DFT results

SbO5P [C2/c]
functional: PBEsol
heat of formation: -1.82 eV atom⁻¹

Y3Fe2Ga3O12 [Ia-3d]
functional: r2SCAN+U
heat of formation: -2.79 eV atom⁻¹

scandium trialuminide [R-3m]
functional: r2SCAN
heat of formation: -0.46 eV atom⁻¹
lab value: ScAl3 (L12 ordered cubic, Pm-3m): formation enthalpy -174 kJ/mol, or -0.451 eV/atom (300 K)

CuZr2As [P21/m]
functional: r2SCAN
heat of formation: -0.81 eV atom⁻¹

calcium digermanide [P-3m1]
functional: r2SCAN+rVV10
heat of formation: -0.55 eV atom⁻¹

TlCo2Th2 [Cmmm]
functional: r2SCAN+rVV10
heat of formation: -0.21 eV atom⁻¹

Hf3Pb4TeO13 [R3m]
functional: HSE06
heat of formation: -2.19 eV atom⁻¹

Nb2HfUC4 [P2/m]
functional: r2SCAN
heat of formation: -0.70 eV atom⁻¹